With r²SCAN+rVV10, we obtain for Lu2HfO4I2 (I4/mmm, #139) a volume per atom of 18.3 Å3/atom.
Calculations on NaN3 (sodium azide) (C2/m, #12) with r²SCAN+rVV10 yield a volume per atom of 13.5 Å3/atom.
Calculations on CuPt7O16 (P-1) with r2SCAN meta-GGA yield a volume per atom of 10.6 Å3/atom.
Calculations on Sr2RhIr3 (R-3m, #166) with r2SCAN meta-GGA yield a volume per atom of 19.0 Å3/atom.
With r2SCAN meta-GGA, we obtain for B19 AuCd (Pmma) a volume per atom of 18.8 Å3/atom. In the lab, it shows a volume of 18.27 Å³/atom (diffraction).
With r²SCAN+rVV10, we obtain for NaAcTe2 (R-3m, #166) a volume per atom of 36.3 Å3/atom.
Calculations on CrTiO5 (Cmc21, #36) with r²SCAN+rVV10 yield a volume per atom of 15.0 Å3/atom.
Calculations on AcPaO4 (I41/a, #88) with r2SCAN meta-GGA yield a volume per atom of 15.0 Å3/atom.
With r2SCAN meta-GGA, we obtain for Ni4PbSn (I4/mmm, #139) a volume per atom of 15.7 Å3/atom.
Calculations on CaY2Pd (Cmcm, #63) with r2SCAN meta-GGA yield a volume per atom of 29.1 Å3/atom.
With r2SCAN meta-GGA, we obtain for NiCuAl2 (P-3m1, #164) a volume per atom of 13.1 Å3/atom.
Calculations on VOs2Be (Fm-3m) with r2SCAN meta-GGA yield a volume per atom of 12.4 Å3/atom.
Calculations on Ba3Gd4O9 (R3, #146) with r2SCAN meta-GGA yield a volume per atom of 17.7 Å3/atom.
Calculations on B19 Mg0.5Cd0.5 with r2SCAN meta-GGA yield a volume per atom of 20.9 Å3/atom. In the lab, it shows a volume of 21.31 Å³/atom (diffraction).
With r²SCAN+U, we obtain for KY2MnO5 (Immm, #71) a volume per atom of 13.5 Å3/atom.
With r2SCAN meta-GGA, we obtain for TlBi2CuS4 (P2/m, #10) a volume per atom of 25.0 Å3/atom.
Calculations on K5AlO4 (I222, #23) with r2SCAN meta-GGA yield a volume per atom of 19.2 Å3/atom.
Calculations on NiRhGa3 (P3m1, #156) with DFT (PBE) yield a volume per atom of 15.1 Å3/atom.
With r2SCAN meta-GGA, we obtain for Ra2ScRh3 (Immm) a volume per atom of 28.0 Å3/atom.
With r2SCAN meta-GGA, we obtain for Ba2SrPd2 (R-3, #148) a volume per atom of 34.3 Å3/atom.
Calculations on CaInCl3 (Cmcm, #63) with r2SCAN meta-GGA yield a volume per atom of 28.6 Å3/atom.
With DFT (PBE), we obtain for BaRu2Ge2 (I4/mmm, #139) a volume per atom of 21.5 Å3/atom.
Calculations on ordered Na2Mg0.5Hg0.5F4 (P2/m, #10) with r²SCAN+rVV10 yield a volume per atom of 12.6 Å3/atom.
With r2SCAN meta-GGA, we obtain for YPd2P2 (I4/mmm, #139) a volume per atom of 16.4 Å3/atom.